Computed values

crystal; symmetry; method; remark; result; experiment
TlP2ON3; Ima2, no. 46; HSE06 hybrid DFT; -; calculated direct band gap 4.51 eV; -
KLuO2; R-3m, no. 166; HSE06 hybrid DFT; -; "calculated direct band gap 5.38 eV; crystallographic density Dx 6.65 g cm⁻³; energy above the lowest-energy combination of other phases -158 meV/atom"; -
K3NaHfTe4; Pnma, no. 62; HSE06 hybrid DFT; -; calculated direct band gap 3.05 eV; -
MgP4; P21/c; HSE06 hybrid DFT; -; calculated direct band gap 1.29 eV; -
Tl2HfCl6; R-3; HSE06 hybrid DFT; -; calculated direct band gap 5.17 eV; -
SnB2O3F2; P3, no. 143; HSE06 hybrid DFT; -; calculated direct band gap 5.91 eV; -
ErAlWO6; P312; HSE06 hybrid DFT; 4f levels left out; calculated direct band gap 4.92 eV; -
Sc2Ge2O7 (scandium pyrogermanate); P41212, no. 92; HSE06 hybrid DFT; -; calculated direct band gap 5.93 eV; -
KC2N3 (potassium dicyanamide); C2/c, no. 15; HSE06+D3; -; "calculated direct band gap 4.55 eV; crystallographic density Dx 2.04 g cm⁻³"; -
CsYCdSe3; Cmcm, no. 63; HSE06 hybrid DFT; -; calculated direct band gap 3.14 eV; optical gap 2.54 eV (for light along the 11.1 Å axis, at an unstated temperature, by optical absorption, on a single crystal)
AlVO4; Cmm2; HSE06 hybrid DFT; -; calculated direct band gap 3.07 eV; -
Rb2CuTaS4; Fddd, no. 70; HSE06 hybrid DFT; -; calculated direct band gap 3.60 eV; -
KAg2SbS4; I-42m, no. 121; r2SCAN meta-GGA; -; calculated direct band gap 1.55 eV; -
AgAlS2 (silver aluminium sulfide); R3m, no. 160; HSE06 hybrid DFT; -; calculated direct band gap 2.82 eV; AgAlS2 (chalcopyrite, I-42d): band gap 3.13 eV
wurtzite magnesium sulphide; P63mc, no. 186; HSE06 hybrid DFT; -; calculated direct band gap 4.53 eV; -
Li2O (lithia); P63mc, no. 186; HSE06 hybrid DFT; -; calculated direct band gap 6.30 eV; -
GeClF; P212121, no. 19; HSE06 hybrid DFT; -; calculated direct band gap 4.93 eV; -
CuAlSbI; Pmm2; HSE06 hybrid DFT; -; "calculated direct band gap 0.17 eV; crystallographic density Dx 4.73 g cm⁻³; energy above the lowest-energy combination of other phases 250 meV/atom"; -
ZnIn2Se4 (zinc indium selenide); Amm2, no. 38; r2SCAN meta-GGA; -; calculated direct band gap 0.52 eV; ZnIn2Se4 (alloy, I-42m): smallest direct gap 1.82 eV
LuZnAsO; R-3m, no. 166; HSE06 hybrid DFT; -; calculated direct band gap 1.19 eV; -
NaY2AgSe4; P2/m; HSE06 hybrid DFT; -; calculated direct band gap 2.75 eV; -
CsGaSbBr7; Cm, no. 8; r2SCAN meta-GGA; -; calculated direct band gap 3.36 eV; -
hexagonal lanthanum oxysulfide; -; HSE06 hybrid DFT; -; calculated direct band gap 4.42 eV; -
NaIn(CO3)2; Pbcn, no. 60; HSE06 hybrid DFT; -; "calculated direct band gap 5.62 eV; crystallographic density Dx 3.60 g cm⁻³"; -
NaLiBe2F6; I-42d; r2SCAN+rVV10; -; calculated direct band gap 8.13 eV; -
Na2H(OH); P21/m, no. 11; HSE06 hybrid DFT; -; calculated direct band gap 5.16 eV; -
AlH3; P63/mmc; HSE06+D3; -; "calculated direct band gap 3.07 eV; crystallographic density Dx 1.31 g cm⁻³; energy above the lowest-energy combination of other phases 274 meV/atom"; AlH3 (R-3c): optical gap 3.72 eV (powder, UV-vis diffuse reflectance absorption edge), density 1.48 g/cm³
SbOI (antimonyl iodide); Pnma, no. 62; HSE06 hybrid DFT; -; calculated direct band gap 2.78 eV; -
Cs2(ClO4)Br; I-42m, no. 121; HSE06 hybrid DFT; -; calculated direct band gap 5.31 eV; -
rhombohedral LaGaO3; R-3c; HSE06 hybrid DFT; -; "calculated direct band gap 5.62 eV; crystallographic density Dx 7.25 g cm⁻³; energy above the lowest-energy combination of other phases 12 meV/atom"; "LaGaO3 (orthorhombic perovskite, Pnma): band gap 4.4 eV; LaGaO3 (perovskite, Pnma): density 7.208 g/cm³ (from unit-cell volume)"
KCo2O4H; P-3m1, no. 164; HSE06 hybrid DFT; -; calculated direct band gap 4.19 eV; -
SrSiP2; I4/mcm; HSE06+D3; -; "calculated direct band gap 1.33 eV; crystallographic density Dx 3.69 g cm⁻³"; -